{"compound": "Ga4SSe3", "space_group": "P6_3mc, hexagonal", "method": "r2SCAN+rVV10", "calculated density [g/cm3]": 4.78, "signed distance to the hull of all other phases (positive above) [meV atom⁻¹]": 8, "cohesion energy [eV per atom]": 3.61}
{"compound": "La2Pd6Si", "space_group": "Fm-3m, cubic", "method": "r2SCAN meta-GGA", "atomic volume [Å^3/atom]": 19}
{"compound": "N2Pb2Zr3", "space_group": "P-3m1, trigonal", "method": "r2SCAN meta-GGA", "calculated density [g/cm3]": 8.85, "cohesion energy [eV per atom]": 5.73, "Fermi-level density of states [per eV per atom]": 0.738}
{"compound": "Cs10Si4Te3", "space_group": "P1", "method": "r2SCAN meta-GGA", "atomic volume [Å^3/atom]": 48}
{"compound": "GdO4Rb2Sc", "space_group": "P2/c, monoclinic", "method": "an estimate of Ce³⁺'s light (PBEsol ΔSCF and a learned potential's force constants, scaled to measurement)", "estimated Ce³⁺ 5d–4f photoluminescence (PL) energy [eV]": 1.91}
{"compound": "LaPtP", "space_group": "P-6m2", "method": "r2SCAN meta-GGA", "K0 [GPa]": 121}
{"compound": "Gd2O2Se2V", "space_group": "R-3m, rhombohedral", "method": "r2SCAN meta-GGA", "atomic volume [Å^3/atom]": 18}
{"compound": "Au8In7PbSe16", "space_group": "P-4, tetragonal", "method": "HSEsol", "atomic volume [Å^3/atom]": 28}
{"compound": "BiCrO3", "space_group": "Pnma", "experiment": "BiCrO3 (C2/c): volume = 11.78 Å³/atom (7 K, diffraction)", "method": "HSE06 hybrid DFT", "atomic volume [Å^3/atom]": 12}
{"compound": "O16Sn3V4", "space_group": "C2/m, monoclinic", "system": "gap: HSE06, wavelength: 589, thickness: 500", "method": "an independent-particle absorption spectrum (r2SCAN, shifted to HSE06's gap)", "calculated energy of the absorption threshold above the fundamental gap [eV]": 0.20, "refractive index at 589 nm": 2.05, "Δn at 589 nm": 0.078}
{"compound": "O7Pd2Tl2", "space_group": "Fd-3m, cubic", "method": "r2SCAN meta-GGA", "magnetic moment [μ_B/atom]": 0.0}
{"compound": "CsAlAs2Se5", "space_group": "P1", "system": "(11-1) surface", "method": "r2SCAN meta-GGA", "E_surf [J/m^2]": 0.3}
{"compound": "BNiTa", "space_group": "Cmcm, orthorhombic", "method": "DFT (PBEsol)", "calculated density [g/cm3]": 12.75, "signed distance to the hull of all other phases (positive above) [meV atom⁻¹]": 28, "Fermi-level density of states [per eV per atom]": 0.35}
{"compound": "CuPt2", "space_group": "C2/m, monoclinic", "method": "r2SCAN+rVV10", "calculated energy band gap [eV]": 0.0}
{"compound": "NaS3SiSr3", "space_group": "P-1, triclinic", "method": "r2SCAN meta-GGA", "elastic shear modulus [GPa]": 24, "E-modulus [GPa]": 60}
{"compound": "NaCrTiO4", "space_group": "P21/c", "method": "HSE06 hybrid DFT", "calculated minimum direct band gap [eV]": 3.58}